DFT results

According to PET-MAD-S 1.6 (machine-learned potential), Au4SnSiBi4 (Pm) (remark: without LO-TO splitting) has a highest Γ-point phonon frequency of 325 cm^-1.
According to HSE12s, indium(III) antimonide (Cmcm) (remark: without LO-TO splitting) has a highest Γ-point phonon frequency of 161 cm^-1. Measurements on InSb (F-43m) find a highest zone-centre phonon of 179.5 cm⁻¹ (300 K, THz-TDS and far-FTIR reflectivity).
According to HSE03, HfTiZnIn (P4mm) (remark: without LO-TO splitting) has a highest Γ-point phonon frequency of 219 cm^-1.
At the PBEsol level, Cd4SSe3 (R-3m) (remark: without LO-TO splitting) shows a highest Γ-point phonon frequency of 224 cm^-1.